We ran PET-OMat-S (machine-learned potential) on cubic TiTa<sub>2</sub>Mo (Fm-3m, cubic) and found that its volume is 17.2 Å³ per atom.
We ran PBEsol on orthorhombic HgCdZn<sub>2</sub>Se<sub>4</sub> (Pmm2, orthorhombic) and found that its volume is 25.3 Å³ per atom.
When tetragonal HfTiMnAu (P4mm, tetragonal) is calculated with vdW-DF-cx, the volume is 15.8 Å³ per atom.
When trigonal WMo<sub>3</sub>Se<sub>4</sub>Te<sub>4</sub> (P3m1, trigonal) is calculated with rVV10, the volume is 23.8 Å³ per atom.
We ran LDA on SnGe4SSe4 (R3m) (-1% uniaxial strain along [0001]) (remark: doubtful: it relaxed to a cell whose proportions differ from the given one's by over 8%) and found that its volume is 21.7 Å³ per atom.
We ran PBEsol on orthorhombic ordered Ga<sub>0.2</sub>In<sub>0.8</sub>N (Imm2, orthorhombic) and found that its volume is 14.6 Å³ per atom.
We ran r²SCAN on tetragonal ordered Mg<sub>0.8</sub>Zn<sub>0.2</sub>O (I4/mmm, tetragonal) (-1.2% (001) biaxial strain) and found that its volume is 9.2 Å³ per atom.
We ran r²SCAN on rhombohedral SrTeO<sub>4</sub> (R-3m, rhombohedral) and found that its volume is 12.7 Å³ per atom. In experiments on SrTeO4 (Pbcn), the volume is 15.40 Å³/atom (295 K, diffraction).
When tetragonal CsRbInGaO<sub>4</sub> (I-4, tetragonal) (under an applied pressure of 9 GPa) is calculated with optB88-vdW, the volume is 16.7 Å³ per atom.
We ran MACE-MPA-0 (machine-learned potential) on monoclinic Mg<sub>3</sub>Nb<sub>2</sub>O<sub>8</sub> (C2/m, monoclinic) (-4.5% [001] uniaxial strain) and found that its volume is 12.1 Å³ per atom.
We ran PBEsol on orthorhombic V<sub>3</sub>Mn<sub>6</sub>Zn<sub>2</sub>Cd (Cmmm, orthorhombic) (remark: doubtful) and found that its volume is 12.6 Å³ per atom.
We ran PBEsol on triclinic CuAgCdGeS<sub>2</sub>Te<sub>2</sub> (P1, triclinic) and found that its volume is 24.7 Å³ per atom.
We ran vdW-DF-cx on rhombohedral MgHg<sub>6</sub>Se<sub>5</sub>Te<sub>2</sub> (R3m, rhombohedral) and found that its volume is 31.5 Å³ per atom.
When hexagonal Mg<sub>2</sub>CaBN<sub>3</sub> (P6<sub>3</sub>/mmc, hexagonal) (-1.5% (0001) biaxial strain) is calculated with r²SCAN, the volume is 14.0 Å³ per atom.
When hexagonal LaPd<sub>3</sub>Au<sub>2</sub> (P6/mmm, hexagonal) is calculated with OFR2, the volume is 19.0 Å³ per atom.
We ran r2SCAN+SOC on tetragonal ordered Ti<sub>0.5</sub>Zr<sub>0.5</sub>Zn (P4/mmm, tetragonal) and found that its volume is 16.7 Å³ per atom.